{"compound": "Y2C2N4O", "space_group": "C2/c, monoclinic", "system": "-0.5% biaxial strain in the (001) plane", "method": "PBE", "maximum first-shell bond length around carbon [angstrom]": 1.239, "strain component in the direction normal to (001) [%]": 0.356}
{"compound": "B1 MgSe", "method": "LDA", "calculated bandgap [eV]": 1.66, "experiment": "MgSe (zinc blende, F-43m): band gap = 4.05 eV (300 K)"}
{"compound": "Hf2V2GeSi", "space_group": "P4mm, tetragonal", "method": "PET-OMat-S (machine-learned potential)", "V/N [Å^3/atom]": 16.3}
{"compound": "rutile-type SiO2", "method": "PBEsol", "static k value": 10.9, "experiment": "SiO2 (amorphous, fused quartz): static permittivity = 3.9 (at 1 MHz)"}
{"compound": "Na8InHg3Pb4", "space_group": "P-6m2", "system": "+3% biaxial strain in the (0001) plane, other dimensions held", "method": "r²SCAN", "remark": "doubtful: it includes the strain energy of another functional's geometry", "strain energy [meV/atom]": 24.11}
{"compound": "FeCoAl2As2", "space_group": "R-3m, rhombohedral", "system": "+2% biaxial strain in the (11-20) plane", "method": "MACE-MPA-0 (machine-learned potential)", "strain energy [meV/atom]": 4.221, "mean in-plane stress (negative in compression) [GPa]": 2.153}
{"compound": "Cu2FI", "space_group": "Pmc2_1, orthorhombic", "method": "PBE", "density ρ [g/cc]": 5.046, "nearest-neighbor distance averaged over all atoms [angstrom]": 2.205, "cell parameter a [angstrom]": 4.067, "cell length b [angstrom]": 7.260, "unit-cell parameter c [angstrom]": 6.085, "average of the 4 shortest interatomic distances from the F site [angstrom]": 2.304}
{"compound": "Zn2SeTe", "space_group": "P-4m2, tetragonal", "method": "HSE06", "calculated bandgap [eV]": 1.82, "experiment": "ZnSe0.5Te0.5 (alloy, F-43m): band gap = 2.12 eV"}
{"compound": "Mg3HgZn2O6", "space_group": "Cm", "method": "MACE-MPA-0 (machine-learned potential)", "lowest zone-centre optic mode frequency (negative when imaginary) [cm-1]": 35.59}
{"compound": "WPtS4", "space_group": "P-6m2, hexagonal", "method": "optB88-vdW", "remark": "doubtful: it includes the strain energy of another functional's geometry", "ΔHf [eV per atom]": -0.44}
{"compound": "YSc2In2N5", "space_group": "Immm, orthorhombic", "system": "+1.6% biaxial strain in the (001) plane, other dimensions held", "method": "PBE", "nearest-neighbor distance averaged over all atoms [angstrom]": 2.315, "distance from nitrogen to the closest atom in its first coordination shell [angstrom]": 2.254, "maximum first-shell bond length around nitrogen [angstrom]": 2.424}
{"compound": "rock-salt BiSe", "system": "at 1 GPa", "method": "rSCAN", "V/N [Å^3/atom]": 28.3, "experiment": "BiSe (Fm-3m) at ambient pressure: volume = 26.87 Å³/atom (diffraction)"}